When CaFeSi2O6 [C2/c] is calculated with AM05, the spin magnetic moment of Fe is 3.38 μB.

When AgAuTe4 (P2/c) is measured, the bulk modulus is 41.1 GPa (low-pressure monoclinic P2/c, single crystal, 300 K, high-pressure XRD). We ran PET-OMat, Reuss's bound at 300 K, on a structure that the potential relaxed and DFT didn't on AgAuTe4 [P2/c] and found that its incompressibility is 21 GPa.

When BaFeF4 [Cmc21] is calculated with r2SCAN+rVV10, the formation energy from the elements is -3.3 eV per atom.

We ran DFT (r2SCAN) on CuF [F-43m, No. 216] and found that its net spin moment is 0.0 Bohr magnetons per atom.

We ran vdW-DF-cx on RuO2 [Pa-3, No. 205] and found that its spin magnetic moment of Ru is 0.00 μB.

In experiments on SrCO3 (Pnma), the shear modulus is 32 GPa (strontianite (aragonite type), single crystal, 298 K, aggregate from single-crystal stiffnesses, Brillouin spectroscopy). When strontianite (SrCO3) [Pnma] is calculated with r2SCAN+rVV10, the shear modulus (isotropic average) is 34.4 GPa, the E (polycrystalline average) is 88.4 GPa, the ν (polycrystalline) is 0.286, the elastic constant C11 is 79.2 GPa, the elastic constant C12 is 36.9 GPa and the elastic constant C13 is 49.0 GPa.

Experiment gives CdSiO3 (P21/c) a band gap of 5.1 eV (powder, 10 K, synchrotron UV-VUV luminescence excitation edge). When parawollastonite-type CdSiO3 is calculated with r2SCAN0, the calculated energy band gap is 5.6 eV.

Measurements on NaBO2 (R-3c) find a formation enthalpy of -977 kJ/mol, or -2.531 eV/atom (298 K). When NaBO2 [R-3c, No. 167] is calculated with optB88-vdW, the formation energy from the elements is -2.5 eV per atom.

In the lab, Ti5Si3 (P63/mcm) shows a formation enthalpy of -580 kJ/mol (298 K). We ran DFT (r2SCAN) on hexagonal Ti5Si3 and found that its formation energy from the elements is -0.8 eV per atom.

Experimentally, MoBaO4 (I41/a) has an optical gap of 4.3 eV (scheelite, powder, solid-state synthesis at 900 C, crystallite size 154 nm, UV-Vis absorption). When scheelite-type MoBaO4 (r2SCAN-optimized structure) is calculated with PBE0, the calculated minimum direct band gap is 6.36 eV.

We ran r2SCAN+rVV10 on half-Heusler SnNiTi and found that its cohesive energy is 5.03 eV per atom.

We ran DFT-LDA on pseudo-hollandite Cr5TlSe8 and found that its formation energy from the elements is -0.4 eV per atom.

Measurements on VN (Fm-3m) find a formation enthalpy of -217.2 kJ/mol (298 K). We ran RPA on rock-salt VN (r2SCAN-optimized structure) and found that its formation energy from the elements is -1.0 eV per atom.

As measured, In2Na2GeS6 (Cc) has a band gap of 3.17 eV (powder, 298 K, UV-vis diffuse reflectance). We ran PBE0 on In2Na2GeS6 [Cc, No. 9] (r2SCAN+rVV10 optimized structure) and found that its calculated energy band gap is 4.1 eV.

When Lu [P63/mmc] is calculated with AM05, the net spin moment is 0.0 Bohr magnetons per atom.

In experiments on Ni2P (P-62m), a = 5.865, c = 3.387 Å (Guinier X-ray powder diffraction). When transjordanite (Ni2P) is calculated with OFR2, the lattice parameter a is 5.816 Å and the c is 3.341 Å.

We ran DFT (PBEsol) on InI [Cmcm] (on the r2SCAN+rVV10 structure) (remark: on the structure from r²SCAN+rVV10, of the electrons alone, at long wavelengths) and found that its index of refraction (n) is 3.20 and its n_max − n_min is 0.256.

In the lab, InCsCl3 (I4/m) shows an optical gap of 3.0 eV (charge-ordered distorted double perovskite, 300 K, optical absorbance). When InCsCl3 [I4/m, No. 87] is calculated with BLYP, the calculated energy band gap is 1.9 eV.

In experiments on PbHfO3 (Pbam), a = 5.856, b = 11.729, c = 8.212 Å (100 K, diffraction, on the paper's own axes). When PbHfO3 [Pbam] is calculated with hybrid DFT (HSE06), the lattice parameter a is 5.885 Å, the length of lattice vector b is 11.737 Å and the c is 8.194 Å.

As measured, C (Fd-3m) has a volume of 5.67 Å³/atom (293 K, diffraction). We ran DFT (PBEsol) on C [Fd-3m, No. 227] and found that its mean atomic volume is 6 A^3/atom.

When VBiO4 (C2/c) is measured, the bulk modulus is 150 GPa. When tetragonal zircon VBiO4 [I4_1/amd, No. 141] is calculated with RPBE, Reuss's bound, as under hydrostatic pressure, the incompressibility is 89 GPa.

When chalcopyrite MnGeAs2 is calculated with DFT (r2SCAN), the mean atomic volume is 23 A^3/atom.

When TaAgO3 [R3c, No. 161] (r2SCAN-optimized structure) is calculated with LC-ωPBE, the calculated minimum direct band gap is 8.83 eV.

We ran r2SCANh on D019 Al3Y and found that its mean atomic volume is 20 A^3/atom.